First-principles data

Q: What does r2SCAN give for strontium manganese arsenide (SrMn<sub>2</sub>As<sub>2</sub>) (I4/mmm) (at 0.5 GPa)?
A: The cell volume per atom is 22 Å3/atom.

Q: What does r²SCAN+D3(BJ) give for titanium disulphide (P6<sub>3</sub>mc) (remark: without LO-TO splitting)?
A: The top zone-centre optical mode is 403 cm-1.

Task: estimate the r2SCAN result for carborundum (I2<sub>1</sub>2<sub>1</sub>2<sub>1</sub>).
Answer: cell volume per atom 11 Å3/atom
When SiC (24-layer polytype, R3m) is measured, the volume is 10.37 Å³/atom (diffraction).

Q: What does rVV10 give for Mg2SnSiP4 (I-4)?
A: The cell volume per atom is 23 Å3/atom.

Task: estimate the r²SCAN+rVV10 result for HfRhNiCu intermetallic (Pmmm) (+1.6% biaxial strain in the (001) plane) (remark: doubtful).
Answer: strain energy per atom 6.634 meV per atom

Q: What does WC give for lutetium scandium zirconium phosphide (Lu<sub>2</sub>ScZrP<sub>4</sub>) (P2/m)?
A: The electronic DOS in a window of about ±0.2 eV centered on the Fermi energy is 0.223 states/eV per atom.

Task: estimate the PET-MAD-S 1.6 (machine-learned potential) result for Li2CuBiS4 (I-42m) (remark: doubtful: the cell and its end members may not have kept one structure).
Answer: Cu<sub>3</sub>BiS<sub>4</sub>–Li<sub>3</sub>BiS<sub>4</sub> mixing energy (I-42m endmembers as reference) 4.995 meV per atom

Q: What does r2SCAN give for Au<sub>4</sub>AgSn<sub>3</sub> intermetallic (Pmm2) (-1% uniaxial strain along [001])?
A: The cell volume per atom is 22 Å3/atom.